PBEsol run on InCu2Cr (No. 225) finished: mass per unit volume = 8.553 g/cc, ⟨d_NN⟩ = 2.646 Å, length of lattice vector a = 6.111 Å, average distance from Cu to its 8 nearest neighbors = 2.646 Å
HSE12s run on In4AuAg (No. 187), superlattice period 3 + 3 (remark: doubtful: differences from other cells or methods may come from unequal k-meshes, smearings or other settings) finished: N(E) within ~0.4 eV of E_F = 0.312 states/eV per atom
HSE06 run on AgGa2S3Br (Cm) finished: volume = 24.3 Å^3/atom
r2SCAN run on Sn3Pb3Se2Te4 (Pm) finished: heat of formation = -0.43 eV atom⁻¹
r²SCAN+D3(BJ) run on Te2Se, sheet, bilayer, parallel stacking, Te over Te (remark: doubtful: a label or description may not fit the structure that was computed) finished: conduction band minimum below the vacuum level = 5.32 eV
r2SCAN run on 2H-SiC finished: elastic stiffness c44 = 165.8 GPa, Poisson's ratio ν_H in the Hill approximation = 0.157, H_V (empirical estimate) = 30.57 GPa, polycrystalline P-wave velocity = 12.43 km s⁻¹, polycrystalline shear wave velocity = 7.925 km s⁻¹, Debye temperature from elastic constants = 1191 K [experimental value: SiC (3C, F-43m): Debye temperature 1200 K (quoted as acoustic-phonon Debye temperature, approximate); SiC (alpha, P63mc): Knoop hardness 2480 kgf/mm² (abrasive grade, about 98% SiC); SiC (phase not stated): longitudinal speed of sound 12.5 km/s (macroscopically isotropic), transverse speed of sound 7.54 km/s (ceramic, armour-grade tile, density 3.152 g/cm3, ultrasonic); SiC (α, P63mc): Poisson's ratio 0.16 (ceramic, 1% voids, 3.177 g/cm3)]
r2SCAN run on Cu3CoCd2Mg2 (No. 99), superlattice period 1 + 1 finished: net spin moment = 0.19 μB per atom
r2SCAN run on GaCoFeMn (No. 25), superlattice period 2 + 2 finished: net spin moment = 1.82 μB per atom [experimental value: GaCoFeMn (F-43m): saturation moment per atom 0.8025 μB (5 K, SQUID magnetometry)]
r2SCAN run on Ta4WRu (P4/mmm) finished: length of lattice vector a = 3.206 Å, unit cell dimension c = 9.845 Å, mass per unit volume = 16.55 g/cc, ⟨d_NN⟩ = 2.771 Å, average distance from Ta to its 14 nearest neighbors = 2.989 Å
r2SCAN run on Fe2Mn2Sc4Si3Ge (No. 6), superlattice period 2 + 2 finished: heat of formation = -0.63 eV atom⁻¹
HSE06 run on AlAuPt (No. 65), superlattice period 1 + 1 finished: Debye temperature from elastic constants = 218.3 K
r2SCAN run on rutile RuO2 finished: N(E) within ~0.4 eV of E_F = 0.608 states/eV per atom, G_Hill = 104.0 GPa, isotropic Young's modulus in the Voigt–Reuss–Hill (VRH) scheme = 278.1 GPa, elastic stiffness c11 = 322.5 GPa, elastic stiffness c12 = 270.7 GPa, elastic stiffness c13 = 208.7 GPa
PBEsol run on tetragonal SiS2 (I-42d) finished: elastic stiffness c44 = 32.55 GPa, Poisson's ratio ν_H in the Hill approximation = 0.212, polycrystalline P-wave velocity = 4.744 km s⁻¹, polycrystalline shear wave velocity = 2.867 km s⁻¹, Debye temperature from elastic constants = 338.5 K
PBEsol run on IrNi4 (I4/m) finished: volume = 11.1 Å^3/atom
r2SCAN run on HfRb2F4Br2 (No. 12) finished: volume = 24.5 Å^3/atom
r²SCAN+rVV10 run on MnOF2 (No. 123) finished: N(E) within ~0.4 eV of E_F = 0.335 states/eV per atom, spin polarisation near the Fermi level = 100 %, maximum site-projected spin moment = 3.135 Bohr magnetons
SevenNet-0 (machine-learned potential) run on VTi5 (No. 189) finished: heat of formation = 0.03 eV atom⁻¹
TASK run on IrFe2Co2Ni (P2), 1 + 1 superlattice finished: net spin moment = 1.80 μB per atom
r2SCAN run on PrSCl (No. 129) finished: heat of formation = -2.56 eV atom⁻¹
r2SCAN run on ordered Ga0.5In0.5O (No. 166) finished: volume = 14.2 Å^3/atom
PBEsol run on ZnBaO2 (No. 166) finished: heat of formation = -1.99 eV atom⁻¹
r2SCAN run on Pt10SnPb (Pmmm), 1 + 1 superlattice finished: N(E) within ~0.4 eV of E_F = 0.790 states/eV per atom
LAK run on ordered ZrTe0.5Se0.5 (No. 26), superlattice period 1 + 1 (remark: doubtful: it includes the strain energy of another functional's geometry) finished: heat of formation = -1.03 eV atom⁻¹
r²SCAN+D3(BJ) run on NbSe2H (No. 160) finished: electron band mass = 0.60 m_0